DFT results

Task: estimate the HSE06 result for TiRh in P4/mmm.
Answer: V/N 14.6 Å3/atom
Experimentally, it has a volume of 14.60 Å³/atom (diffraction).

Task: estimate the SCAN result for indium monoiodide in Cmcm.
Answer: V/N 37.9 Å3/atom
Experiment gives it a volume of 37.20 Å³/atom (diffraction).

Q: What does BLYP give for CdI2-type magnesium diiodide (remark: it relaxed far from the starting structure)?
A: The V/N is 64.1 Å3/atom.
Measurements on it find a volume of 34.18 Å³/atom (150 K, diffraction).

Task: estimate the rVV10 result for potassium monoferrite in Pbca.
Answer: V/N 15.5 Å3/atom
As measured, KFeO2 (Pbca) has a volume of 15.55 Å³/atom (diffraction).

Task: estimate the AM05 result for Ag2GeS3 in Cmc21.
Answer: V/N 21.8 Å3/atom
In the lab, Ag2GeS3 (Cmc21) shows a volume of 22.06 Å³/atom (diffraction).

Q: What does SCAN give for galena (lead sulphide)?
A: The V/N is 26.4 Å3/atom.
In experiments on it, the volume is 26.06 Å³/atom (250 K, diffraction).

Q: What does optB88-vdW give for Sm2O3 in C2/m?
A: The V/N is 15.1 Å3/atom.
Measurements on it find a volume of 14.97 Å³/atom (diffraction).

Task: estimate the r2SCANh result for K2B4O7 in P-1.
Answer: V/N 11.9 Å3/atom
In experiments on it, the volume is 11.92 Å³/atom (diffraction).

Task: estimate the rev-vdW-DF2 result for AgCd2GaS4 in Pmn21.
Answer: V/N 23.6 Å3/atom
In the lab, AgCd2GaS4 (Pmn21) shows a volume of 23.30 Å³/atom (293 K, diffraction).

Task: estimate the LAK result for LaPdBi in F-43m.
Answer: V/N 29.6 Å3/atom

Task: estimate the SCAN result for Ti2Ag in I4/mmm.
Answer: V/N 16.9 Å3/atom

Q: What does PBE0 give for NiO in Fm-3m?
A: The V/N is 9.1 Å3/atom.
In experiments on NiO (Fm-3m), the volume is 9.08 Å³/atom (diffraction).

Task: estimate the BLYP result for α-calcium silicon nitride.
Answer: V/N 12.7 Å3/atom
In the lab, it shows a volume of 12.11 Å³/atom (150 K, diffraction).

Q: What does AM05 give for L12 ErPt3?
A: The V/N is 16.4 Å3/atom.
When it is measured, the volume is 16.63 Å³/atom (diffraction).

Task: estimate the MS2 result for La5Ge3 in P6_3/mcm.
Answer: V/N 29.7 Å3/atom

Q: What does vdW-DF3-opt2 give for Y5Sn3 in P6_3/mcm?
A: The V/N is 27.9 Å3/atom.
Experimentally, Y5Sn3 (P63/mcm) has a volume of 28.03 Å³/atom (diffraction).

Q: What does r2SCANh give for BGSe in Pc?
A: The V/N is 26.8 Å3/atom.
Experimentally, it has a volume of 26.01 Å³/atom (93 K, diffraction).

Task: estimate the PBE0 result for γ-cuprous bromide in F-43m.
Answer: V/N 23.5 Å3/atom
Experimentally, it has a volume of 23.03 Å³/atom (diffraction).

Task: estimate the B3LYP result for NaBa4Sb3O12 in Im-3m.
Answer: V/N 14.7 Å3/atom
When it is measured, the volume is 14.18 Å³/atom (298 K, diffraction).

Q: What does SCAN give for PtS in P42/mmc?
A: The V/N is 18.4 Å3/atom.
Measurements on it find a volume of 18.36 Å³/atom (diffraction).

Q: What does vdW-DF-cx give for KYbW in C2/c?
A: The V/N is 12.9 Å3/atom.

Task: estimate the B3LYP result for antiferroelectric orthorhombic sodium niobium oxide in Pbcm.
Answer: V/N 12.1 Å3/atom
In experiments on it, the volume is 11.88 Å³/atom (diffraction).

Task: estimate the revPBE result for D024 HfPd3 in P6_3/mmc.
Answer: V/N 16.5 Å3/atom
When it is measured, the volume is 15.57 Å³/atom (diffraction).

Q: What does vdW-DF3-opt2 give for chalcopyrite lithium gallium ditelluride?
A: The V/N is 29.8 Å3/atom.